Al5 As12 Ga4 In3 (space group I4̄, tetragonal) | HSE | theoretical VBM–CBM gap: 1.63 eV
Mo1 S4 W1 (space group Pm, monoclinic) | vdW-DF3-opt2 | theoretical VBM–CBM gap: 0.89 eV [observed: Mo1 S4 W1 (alloy, P63/mmc): band gap = 1.4 eV (photoluminescence at ambient conditions)]
Bi1 La1 Se3 (space group P2₁/m, monoclinic) | r2SCAN+D4 | theoretical VBM–CBM gap: 0.00 eV
HoTaO4 (space group C2/c) | HSE (remark: 4f levels left out) | theoretical VBM–CBM gap: 5.73 eV
Cl2 Tl1 (space group I4₁/a, tetragonal) | HSE | theoretical VBM–CBM gap: 2.98 eV
Cd7 Mg7 Sn1 Te28 Zn13 (space group C2, monoclinic) | HSEsol | theoretical VBM–CBM gap: 1.45 eV
Al16 Pb7 Pt1 S16 Se16 (space group C2, monoclinic) | HSEsol | theoretical VBM–CBM gap: 2.57 eV
Bi1 Hg2 K12 Te5 (space group R3̄m, rhombohedral) | HSE | theoretical VBM–CBM gap: 1.04 eV